First-principles data

monoclinic CuF2 by r2SCAN => E_form -1.82 eV atom⁻¹; vs experiment: formation enthalpy = -126.9 kcal/mol (298 K)
B1 LaSe by MS2 => unit cell dimension a 6.060 Å; vs experiment: a = 6.063 Å (X-ray diffraction)
perovskite LaInO3 by r2SCAN => V/N 14.1 Å³ per atom; vs experiment: volume = 13.97 Å³/atom (295 K, diffraction)
permingeatite (Cu3SbSe4) by MS2 => bulk modulus K 65 GPa
full-Heusler Rh2MnSn by optB88-vdW => E_form -0.39 eV atom⁻¹
K3GdF6 [P21/c] by r2SCAN0 => unit cell dimension a 6.323 Å, cell length b 6.589 Å, unit-cell edge length c 10.860 Å, ∠(a, c) 124.02 degrees; vs experiment: a = 6.376, b = 6.592 Å (single crystal, single-crystal X-ray diffraction, on the paper's own axes)
orthorhombic Cs1 Li1 O4 S1 [Pnma] by BEEF-vdW => E_form -1.92 eV atom⁻¹
Nb by revPBE+D3 => vL 5.05 km/s, transverse sound speed cT 1.89 km/s, Debye temperature TD 241 K; vs experiment: longitudinal speed of sound = 4.92 km/s (polycrystal, 293 K), transverse speed of sound = 2100 m/s (bcc), Debye temperature = 275 K (compiled low-temperature limit)